Simulation summary

Si2N2O (Cmc21), (110) surface, 9.4 Å film
functional: DFT-PBEsol
mean NN distance: 1.656 Å
film thickness t from the outermost nuclear positions: 7.836 Å
minimum distance between any two atoms: 1.608 Å

Ta2TiC3 (Immm), (001) surface, 18.7 Å film
functional: PET-MAD-S 1.6 (machine-learned potential)
surface energy γ: 3.88 J/m^2

β-gallium monosulfide (P63/mmc), ultrathin sheet, 1 layer
functional: r2SCAN+D3(BJ)
remark: doubtful: it includes the strain energy of another functional's geometry
formation enthalpy: -0.79 eV/atom

α-argentic fluoride, ultrathin sheet, 2 layers
functional: PBEsol+D3(BJ)
DOS near EF (about ±0.2 eV): 0.626 states/eV per atom

rhombohedral Bi2Te3 (R-3m)
functional: r2SCAN+rVV10
theoretical lowest direct bandgap: 0.660 eV
experiment: smallest direct gap = 0.18 eV

InLiO(1 1 0) surface (P4/mmm), 6.2 Å film
functional: DFT (LDA)
DOS near EF (about ±0.2 eV): 0.182 states/eV per atom

MgZnO2(0 1 0) surface (C2/m), 4.5 Å film
functional: HSEsol
theoretical bandgap: 1.61 eV
experiment: Mg0.5Zn0.5O (alloy): band gap = 4.5 eV (film, metastable solid solution)

HfTiSi2 (Pmn21), Al substituting for Si (next to 3 Hf, 2 Si and 4 Ti), 1 in 16
functional: DFT-PBEsol
DOS near EF (about ±0.4 eV): 0.361 states/eV per atom

WSSe (P3m1)
functional: HSE06@PBE
theoretical largest Eg near the Fermi energy: 1.014 eV
theoretical HOMO-LUMO gap: 1.014 eV
experiment: WSSe (P3m1): optical gap = 1.89 eV (film, 1 layer, 4 K, reflectance contrast and photoluminescence)

antifluorite potassium bromoplatinate(1 1 1) surface, 18.3 Å film
functional: PW91
valence band maximum below the vacuum level: 6.34 eV

Sc4AlInN6 (C2/m)
functional: PET-OMat-S (machine-learned potential)
mean atomic volume: 11.3 Å³/atom

Au2WS4 (P-42m), sheet, 1 layer
functional: HSE06@PBE
theoretical bandgap: 1.85 eV

InAlPSb(11-20) surface (R3m), 4.2 Å film
functional: DFT-PBEsol
valence band maximum below the vacuum level: 5.37 eV

double perovskite MgLa2TiO6(0 1 0) surface, 8.4 Å film
functional: DFT-PBE
valence band maximum below the vacuum level: 5.83 eV

tungstenite (tungsten(IV) sulfide) (P63/mmc), neutral S on the W site, 24-atom cell
functional: hybrid DFT (HSE06)
remark: doubtful
theoretical largest Eg near the Fermi energy: 0.578 eV
experiment: undoped WS2 (2H, P63/mmc): band gap = 1.35 eV (bulk)

magnesium telluride (MgTe) (F-43m), (1 1 0) surface, 20.7 Å film
functional: PBE+D3
electron affinity χ: 2.97 eV

corderoite (Hg3S2Cl2) (I213), Se substituting for Cl, 12.5% Se
functional: DFT (r2SCAN)
M_tot per cell: 1 μB
highest spin moment of any atom: 0.537 μB

AgSbSeTe(11-20) surface (P3m1), 6.4 Å film
functional: DFT-PBE
mean NN distance: 2.677 Å
film thickness t from the outermost nuclear positions: 4.545 Å
minimum distance between any two atoms: 2.565 Å

wurtzite cadmium monoxide(10-10) surface, 15.7 Å film
functional: hybrid DFT (HSE06)
valence band maximum below the vacuum level: 6.37 eV

TaWMo2Si8 (Pmmm), neutral Si vacancy (next to 4 Mo, 5 Si and 1 Ta), 24-atom cell, from the pure elements
functional: AM05
remark: doubtful: it includes the strain energy of another functional's geometry
E_f: 3.48 eV

gamma-Ir2Zn11, Fe atom occupying an Ir lattice site, 1 in 4
functional: DFT-PBEsol
cell length a: 8.954 Å
mean dopant–neighbour distance over the 12 closest atoms: 2.587 Å
change in cell volume per atom: -1.176 %

niobium(II) oxide (NbO), slab cut parallel to the (110) plane, about 8 Å thick, with Ru for the outermost Nb
functional: DFT (r2SCAN)
workfunction: 4.89 eV

fcc cobalt metal(1 1 1) surface, 22.0 Å film
functional: DFT-PBEsol
net spin moment: 1.63 Bohr magnetons per atom

gold (Au), slab cut parallel to the (111) plane, about 7 Å thick, with Cu for the outermost Au
functional: DFT-PBEsol
mean NN distance: 2.641 Å
thickness d from the bottommost to the topmost atom: 4.097 Å
distance from a substituted site to the nearest host atom in the film: 2.641 Å

CdZn3O4 (P3m1), neutral O vacancy (site 2 of 4), 32-atom cell
functional: DFT-PBEsol
average outward breathing displacement of the defect's nearest neighbours: -0.141 Å
largest atomic shift in the host crystal: 0.310 Å

BiScSTe2 (R3m)
functional: r2SCAN+rVV10
directionally averaged hole effective mass (harmonic mean): 0.256 m₀

TiIrSi2(0 0 1) surface (P21/m), 6.0 Å film
functional: DFT-PBEsol
DOS near EF (about ±0.2 eV): 0.840 states/eV per atom

Sc4ZrTi2O12 (R-3)
functional: DFT (r2SCAN)
remark: doubtful: it includes the strain energy of another functional's geometry
formation enthalpy: -3.64 eV/atom

WC-type niobium(III) nitride(11-20) surface (P-6m2), 4.4 Å film
functional: DFT-PBE
surface energy γ: 2.88 J/m^2

AuAg9Bi2 (Cmmm)
functional: DFT (r2SCAN)
mean atomic volume: 19.4 Å³/atom

Ta2Nb2AsP3 (C2)
functional: PET-OMAD-S (machine-learned potential)
bulk modulus K: 185 GPa

CoPtNi (P3m1), Cu atom occupying a Pt lattice site, 1 in 9
functional: DFT-PBE
DOS near EF (about ±0.4 eV): 1.222 states/eV per atom
spin polarisation near the Fermi level: -65.63 %
M_tot per cell: 24.48 μB
highest spin moment of any atom: 1.898 μB